First-principles data

Calculations on SnMgO2 (P4mm) (at 3 GPa) with HSE06 hybrid DFT yield a calculated band gap of 1.72 eV. With PBEsol0, we obtain for Cd4Mn2S3Se3 (P3m1) a calculated band gap of 2.05 eV. Calculations on RuCoNiAl3 (P4mm) with DFT (PBEsol) yield a calculated band gap of 0.00 eV. Calculations on K5AuSb2 (R-3m) with HSE06@PBE yield a calculated band gap of 1.35 eV. Calculations on RuCoNiAl6 (Imm2) with DFT (PBEsol) yield a calculated band gap of 0.00 eV. Calculations on SrCrO4 (I41/amd) with LAK yield a calculated band gap of 2.66 eV. Experiment gives SrCrO4 (P21/c) a band gap of 2.44 eV. Calculations on Pb3Si3C4Ge2 (P3m1) (-3% uniaxial strain along [1-100]) with DFT (PBE) yield a calculated band gap of 0.00 eV. With HSE06@PBE, we obtain for YInGaN3 (C2/m) (at 12 GPa) a calculated band gap of 1.96 eV. With GW (G0W0@PBEsol), we obtain for Y2ScInN4 (I-4m2) a calculated band gap of 1.67 eV. Calculations on GaB2N2P (P3m1) with GW (G0W0@PBE) yield a calculated band gap of 1.52 eV. Calculations on a sheet of Ga4TeSeS2 (+4% biaxial strain in its plane) with r2SCAN meta-GGA yield a calculated band gap of 1.57 eV. Calculations on SnS (Pnma) (-2% uniaxial strain along [001]) with HSE06@PBE yield a calculated band gap of 0.83 eV. In the lab, unstrained SnS (Pnma) shows a band gap of 1.01 eV (powder, diffuse reflectance spectroscopy). With r2SCAN meta-GGA, we obtain for CoCO3 (cobalt carbonate) (R-3c) a calculated band gap of 1.55 eV. Calculations on GeTi3O8 (Pmmm) with r2SCAN meta-GGA yield a calculated band gap of 1.85 eV. With r2SCAN+rVV10, we obtain for Tl3TaSe4 (thallium tantalum selenide) (I-43m) a calculated band gap of 2.43 eV. With HSE06@PBE, we obtain for KLaSiS4 (P21/m) (+2.4% biaxial strain in the (001) plane) a calculated band gap of 3.91 eV. With PBE+D3, we obtain for HgBiO2 (C2/m) a calculated band gap of 1.12 eV. Calculations on 1T-tungsten disulfide (at 0.5 GPa) with GFN1-xTB (tight binding) yield a calculated band gap of 0.00 eV. In the lab, WS2 (layer-type, P63/mmc) at ambient pressure shows a band gap of 1.35 eV. With DFT (PBEsol), we obtain for Al2PAs (P3m1) (+3.6% shear strain between [0001] and [1-100]) a calculated band gap of 1.46 eV. Calculations on Pb8C7Ge (P3m1) with rev-vdW-DF2 yield a calculated band gap of 0.00 eV. With PBE0, we obtain for In2AlSb3 (P3m1) (-2% uniaxial strain along [11-20]) (remark: doubtful: the step to a band edge, which was taken from another method's bands, may not hold here) a calculated band gap of 1.63 eV. Calculations on HfSiO4 (F-43m) (+1% biaxial strain in the (001) plane) with HSE06@PBE yield a calculated band gap of 6.34 eV. When unstrained HfSiO4 (amorphous) is measured, the band gap is 6.0 eV. Calculations on Ge4SSe3 (P21) (-1.2% uniaxial strain along [010]) with HSE06@PBE yield a calculated band gap of 1.16 eV. When GeS0.25Se0.75 (alloy, Pnma) is measured, the band gap is 1.27 eV (nanostructure, diffuse reflectance). With r2SCAN meta-GGA, we obtain for Ti3V3C2N4 (C2/m) (+2.4% biaxial strain in the (001) plane) a calculated band gap of 0.00 eV.